First-principles data

Q: What does PBE give for YSc2GaN4 (R-3m) (R-3m order with 20% unlike pairs)?
A: The electron effective mass is 0.34 m_e.

Task: estimate the LDA result for monoclinic yttrium orthoscandate (P2/m) (ε_biax = +0.5% in the (001) plane).
Answer: electron effective mass 1.34 m_e

Task: estimate the SevenNet-l3i5 (machine-learned potential) result for rhombohedral GaAlO3 (R3c) (-1% uniaxial strain parallel to [0001]).
Answer: E_strained − E_unstrained 0.965 meV atom⁻¹ and axial stress under uniaxial loading (tensile positive) -3.292 GPa

Q: What does PBE give for Ga4AlAs5 (R3m)?
A: The unit-cell parameter a is 4.065 Å, the lattice parameter c is 49.75 Å, the density is 4.762 g cm⁻³ and the average distance from each atom to its closest neighbor is 2.487 Å.

Task: estimate the GFN1-xTB (tight binding) result for titania(B) (C2/m) (-1.5% uniaxial strain parallel to [010]).
Answer: V/N 11 A^3/atom
In experiments on unstrained TiO2 (P42/mnm), the volume is 10.40 Å³/atom (diffraction).

Q: What does PBE give for orthorhombic ordered Ta1.5Nb0.5O5 (Pmm2) (+4.5% uniaxial strain parallel to [001])?
A: The electron effective mass is 0.62 m_e.

Q: What does PET-OMAD-S (machine-learned potential) give for tetragonal InBAs2 (P-4m2) (ε_biax = +4.5% in the (001) plane)?
A: The V/N is 21 A^3/atom.

Task: estimate the PBEsol result for monoclinic Sc2InN3 (C2/m) (+1.5% uniaxial strain parallel to [001]).
Answer: V/N 12 A^3/atom

Task: estimate the PBEsol result for tetragonal Co2PtNi5 (P4/mmm).
Answer: density 11.39 g cm⁻³, average distance from each atom to its closest neighbor 2.462 Å, unit-cell parameter a 3.543 Å, lattice parameter c 7.041 Å and average distance from the Co site to its 12 nearest neighbors 2.501 Å

Task: estimate the PBEsol result for rhombohedral YSc3O6 (R3) (+0.8% uniaxial strain parallel to [0001]).
Answer: E_strained − E_unstrained 0.303 meV atom⁻¹ and axial stress under uniaxial loading (tensile positive) 1.253 GPa

Q: What does HSE06@PBE give for rhombohedral Zn2HfGeO6 (R3) (under 4 GPa pressure)?
A: The calculated minimum direct band gap is 5.151 eV.

Task: estimate the PBE result for rhombohedral FeNiTi2O6 (R3) (ε_biax = +2% in the (0001) plane).
Answer: unit-cell parameter a 5.193 Å, lattice parameter c 13.64 Å, density 4.789 g cm⁻³, average distance from each atom to its closest neighbor 1.946 Å, shortest bond length from Ni to its first coordination sphere 2.089 Å and first-shell Ni bond distance (max.) 2.139 Å

Task: estimate the r2SCAN+rVV10 result for Cs2NaCoF6 (R-3m) (+0.5% biaxial strain in the (0001) plane).
Answer: V/N 17 A^3/atom

Task: estimate the optB88-vdW result for trigonal CdHgSSe (P3m1) (ε_biax = -1% in the (0001) plane) (remark: without LO-TO splitting).
Answer: ω_max(Γ) 244 cm^-1

Q: What does HSE06 give for β-tetrabromosilane (+1.5% strain along [001], no Poisson relaxation)?
A: The calculated minimum direct band gap is 5.394 eV.

Task: estimate the PBE result for tetragonal LuPtSn2 (P4/mmm) (remark: doubtful: it includes the strain energy of another functional's geometry).
Answer: enthalpy of formation -0.5 eV/atom